hybrid DFT (HSE06) predicts that Zn₄Ni₃Hf (I4/mmm, No. 139) (in the HfTi₃Zn₄ lattice) (remark: doubtful) has a lowest optical phonon at the zone centre (negative if imaginary) of -57.39 cm⁻¹. hybrid DFT (HSE06) gives AlVO4 (Fd-3m) an electron effective mass of 2.64 m_e. PET-OMat-S (machine-learned potential) gives Mn₄TiSc (F4̄3m, No. 216) a shear modulus (Hill average) of 29.53 GPa, a Young's modulus (Hill average) of 83.62 GPa, an elastic constant C11 of 205.5 GPa, an elastic constant C12 of 145.7 GPa, an elastic constant C44 of 29.28 GPa and a Poisson's ratio (Hill average) of 0.416. TM gives Ni₇Mn (Fm3̄m, No. 225) a density of states within about 0.2 eV of the Fermi level of 1.035 states/eV per atom, a spin polarisation near the Fermi level of -63.56 % and a largest spin moment on one atom of 3.322 μB. DFT (r2SCAN) predicts that CaSO₄ (Pmn2₁, No. 31) has a lowest optical phonon at the zone centre (negative if imaginary) of 91.17 cm⁻¹. SevenNet-l3i5 (machine-learned potential) gives Al₂Rh₃Fe (P4/mmm, No. 123) (+1.5% axial strain in the [100] direction) a volume of 13.3 Å³/atom. DFT-PBEsol gives Sn₈Mg (I4/mmm, No. 139) (in the MgIn₈ lattice) a mean distance to the nearest neighbour of 3.111 Å and a mean distance from the Sn site to its 12 nearest neighbours of 3.292 Å. SOGGA predicts that GaIn₃As₃Sb (Pm, No. 6) has a computed band gap of 0.00 eV. DFT (r2SCAN) gives Sr2AuNi2 (Immm) an electron-phonon coupling constant λ of 0.249 and an electrons' mean free path at 300 K of 10.64 nm. N12 gives MnS₂ (R3̄m, No. 166) ((0001) biaxial strain, ε_∥ = +3.6%, ε_⊥ = 0) a magnetic moment of 1.00 μB/atom. hybrid DFT (HSE06) predicts that corundum-type Mn₂O₃ has a density of states within about 0.2 eV of the Fermi level of 0.247 states/eV per atom, a spin polarisation near the Fermi level of 100 % and a largest spin moment on one atom of 3.770 μB. Experiment gives Mn2O3 (Pbca) an ordered moment of 4.2 μB (for Mn, 2 K, neutron powder diffraction). DFT (LDA) predicts that CsIrTe2 (R-3m) (+1.5% uniaxial strain along [0001]) has a computed band gap of 0.71 eV. DFT (r2SCAN) gives Ag2CrInO4 (C2/m) (remark: not the ground state) a transverse speed of sound in a polycrystal of 2.328 km/s and an elastic Debye temperature of 330.0 K. DFT (r2SCAN) gives InLuS₂ (R3m, No. 160) a hole mass (harmonic mean over directions) of 0.327 m_e. BLYP gives Pt₂CoSc₃ (P4/mmm, No. 123) a formation energy of -1.04 eV/atom. DFT (r2SCAN) gives HgCdSTe (Pmm2, No. 25) a lowest optical phonon at the zone centre (negative if imaginary) of 20.13 cm⁻¹. DFT (LDA) gives InTlRb₂Br₄ (P2/m, No. 10) (remark: doubtful: it includes the strain energy of another functional's geometry) a formation energy of -1.39 eV/atom. hybrid DFT (HSE06) gives ScW2Al4 (I4/mmm) (remark: without LO-TO splitting) a highest zone-center phonon of 444 cm-1. DFT-PBEsol gives Cd₂Sr₂BaO₅ (C2/m, No. 12) a lowest optical phonon at the zone centre (negative if imaginary) of -52.39 cm⁻¹, a mean electronic relative permittivity of 4.883 and a long-wavelength refractive index (mean over directions) of 2.210. DFT (r2SCAN) gives GaRuMg (I4mm, No. 107) a formation energy of -0.27 eV/atom. hybrid DFT (HSE06) predicts that ZnCo₄Nb₃ (R3̄m, No. 166) has a computed band gap of 0.00 eV. HSE12 predicts that RhBa₂ (P6₃mc, No. 186) has a lowest optical phonon at the zone centre (negative if imaginary) of 10.67 cm⁻¹. rVV10 gives CdTlFBr₂ (P2₁/m, No. 11) ((001) biaxial strain, ε = -0.5%) a lowest optical phonon at the zone centre (negative if imaginary) of 34.34 cm⁻¹. r²SCAN+SOC predicts that HgPb₃Se₄ (P4/mmm, No. 123) has a formation energy of -0.43 eV/atom. DFT-PBEsol gives Mg₃CdO₄ (Cmmm, No. 65) a bulk modulus of 154 GPa. PET-OMat-S (machine-learned potential) predicts that InBSb₂ (P4̄m2, No. 115) (-1% axial strain in the [100] direction) (remark: without LO-TO splitting) has a highest zone-center phonon of 489 cm-1. DFT (r2SCAN) gives CrTi₂ (Cmcm, No. 63) (pressure: 4 GPa) a computed band gap of 0.00 eV. HISS gives Sn₈CdZn₃ (Pm3̄m, No. 221) (remark: doubtful: differences from other cells or methods may come from unequal k-meshes, smearings or other settings; without LO-TO splitting) a highest zone-center phonon of 146 cm-1. DFT (r2SCAN) gives Zn₃Hg₂SSe₄ (R3m, No. 160) ((112̄0) biaxial strain, ε = +3.6%) a volume of 25.7 Å³/atom. PBEsol+DMFT gives PdCo₂Fe₃ (P2/m, No. 10) a largest lasting moment of a d shell in the paramagnet of 2.444 μB and a largest instantaneous moment of a d shell of 2.695 μB. DFT-PBEsol gives YAg (Pm-3m) a bulk modulus of 76 GPa. Measurements on it find a bulk modulus of 70.1 GPa (single crystal, from measured single-crystal elastic constants). MACE-MPA-0 (machine-learned potential) predicts that SnTaSe₂ (P6̄m2, No. 187) (remark: without LO-TO splitting) has a highest zone-center phonon of 252 cm-1.